DFT results

AlIn2B3N6 in Cm was studied in HSE06@PBE, where its theoretical band gap equals 2.35 eV.
Within DFT-LDA, neutral antisite nitrogen on the silicon sublattice (N_Si) in β-trisilicon tetranitride in P6₃/m (supercell size: 28 atoms, chemical potential limit: N-rich) (remark: doubtful: it includes the strain energy of another functional's geometry) is found to have a defect formation energy of 5.65 eV.
Within SevenNet-0 (machine-learned potential), HfTa₂C₃ in P-3m1 is found to have a shear modulus (Hill average) of 131.2 GPa, a Young's modulus (Hill average) of 342.5 GPa, an elastic constant C11 of 451.5 GPa, an elastic constant C12 of 190.5 GPa, an elastic constant C13 of 231.7 GPa and an elastic constant C33 of 427.1 GPa.
Within DFT-LDA, PbSnSSe in R3m (remark: doubtful: it includes the strain energy of another functional's geometry) is found to have an energy of formation of -0.59 eV/atom.
Within HSE06@PBE, the (100) face of ZrO₂ (zirconium(IV) oxide) in Pca2₁ (7.9-Å-thick slab) is found to have a theoretical band gap of 5.50 eV. When bulk ZrO2 (P21/c) is measured, the band gap is 5.5 eV.
Co substituting for Cu in CuHFCl in R3m (under -1% of biaxial strain in the (0001) plane (on the ordered crystal's own axes), 1 in 8) was studied in PBE0, where its theoretical gap between filled and empty levels equals 2.587 eV, its net spin moment of the cell equals 2 μB and its largest spin moment on one atom equals 1.874 μB.
An iridium dopant on a cobalt site (Ir_Co) (site 1 of 3) in RuCo₅Al₆ in P4/mmm (1 out of 10) was studied in DFT (PBE), where its density of states within about 0.4 eV of the Fermi level equals 0.389 states/eV per atom.
Within rSCAN, a CsGaS₂-mC16(001) slab (11.0-Å-thick slab) is found to have an electron affinity of 2.51 eV.
Within DFT (PBEsol), TiSiC₂ in P6₃mc is found to have a hole mass (harmonic mean over directions) of 0.675 m_e.
Within DFT (PBEsol), a neutral vacancy on the boron sublattice (V_B) (site 3 of 4) in WCrB₈ in C2/m (30-atom supercell, referenced to the pure elements) is found to have a defect formation energy of 2.40 eV.
A neutral vacancy on the zinc sublattice (V_Zn) (site 2 of 4) in MgZn₇O₈ in Amm2 (32-atom supercell, referenced to the pure elements) was studied in DFT (PBEsol), where its defect formation energy equals 5.54 eV.
In₃GaSe₄ in P2₁/m was studied in PET-OMat-S+D3(BJ) (machine-learned potential), where its lowest optical phonon at the zone centre (negative if imaginary) equals 17.55 cm⁻¹.
The (010) face of Pb₂ZrTiO₆ (lead zirconate titanate 50/50) in Amm2 (12.0-Å-thick slab) was studied in DFT (PBEsol), where its surface energy equals 0.82 J/m2.
A zinc dopant on a cobalt site (Zn_Co) in Fe₂CoNi in P4/mmm (with 25% zinc) was studied in DFT (PBE), where its density of states within about 0.4 eV of the Fermi level equals 1.104 states/eV per atom, its spin polarisation near the Fermi level equals -70.64 %, its net spin moment of the cell equals 29.39 μB and its largest spin moment on one atom equals 2.705 μB.
Within DFT (PBEsol), the (010) surface of PtNiSi2 in Pmc21 (11.6 Å film) is found to have a work function of 4.78 eV.
Within DFT (PBE), Ru3Rh in Pm-3m is found to have an energy of formation of 0.07 eV/atom.
a HfTiN₂(110) slab in P4/mmm (10.9-Å-thick slab) was studied in DFT (PBE), where its density of states within about 0.2 eV of the Fermi level equals 0.396 states/eV per atom.
a RuRh(11-20) slab in R-3m (5.3-Å-thick slab) was studied in DFT (PBE), where its surface energy equals 2.66 J/m2.
A neutral Si-on-Zn antisite in Co3ZnSi5 in P3m1 (36-atom cell) was studied in DFT (PBE), where its density of states within about 0.4 eV of the Fermi level equals 0.471 states/eV per atom.
Within DFT-LDA, AgNbO₃ (silver metaniobate) in P4/mbm is found to have a volume of 11.7 Å³/atom. Experimentally, AgNbO3 (Pbcm) has a volume of 12.15 Å³/atom (292 K, diffraction).
A neutral vacancy on the sulfur sublattice (V_S) (next to 1 Hf and 2 Sn) in a sheet of Hf₂SnS₆ (27-site supercell) was studied in DFT (PBEsol) (remark: doubtful), where its electron affinity equals 5.36 eV.
Within DFT (PBEsol), a fluorine dopant on an oxygen site (F_O) (site 3 of 6) in CuZnO₂ in P3m1 (1 out of 18) is found to have a substitution energy of -1.14 eV.
HfMoP2 in Imm2 was studied in DFT (PBE), where its energy of formation equals -0.94 eV/atom.
Within DFT (PBEsol), CsRb₅Au₂Ge₈ in Pmm2 is found to have a density of 4.886 g/cm³, a mean distance to the nearest neighbour of 2.891 Å, a lattice constant a of 6.943 Å, a lattice constant b of 12.32 Å, a lattice constant c of 6.102 Å and a mean distance from Rb to its 12 nearest neighbours of 3.768 Å.